First-principles data

compound & symmetry & system & experimental value & method & result \\
\hline
CaPbMo$_{2}$O$_{8}$ & I-4 & neutral O vacancy (site 2 of 2), supercell size: 24 atoms & - & r²SCANh & calculated largest energy gap near the Fermi level 1.873 eV; calculated occupied-unoccupied gap 1.660 eV \\
VSn$_{2}$ & Fddd & - & a = 5.485, b = 9.488, c = 18.667 Å (diffraction, on the paper's own axes) & DFT (PBE) & a 5.522 angstrom; unit-cell edge length b 9.502 angstrom; unit-cell edge length c 18.77 angstrom; mass per unit volume 7.779 g/cc; average nearest-neighbor distance 2.797 angstrom; separation of the closest pair of atoms 2.749 angstrom \\
PtS$_{2}$ & P-3m1 & sheet, N = 4 layers & - & r²SCAN+rVV10 & cleaving energy 0.38 J m-2 \\
TiTaSi$_{4}$ & P2$_{1}$/m & neutral Ti vacancy, supercell size: 24 atoms & - & DFT (PBEsol) & mean density of states in a window of roughly ±0.4 eV centred on E$_{F}$ 0.302 states/eV per atom \\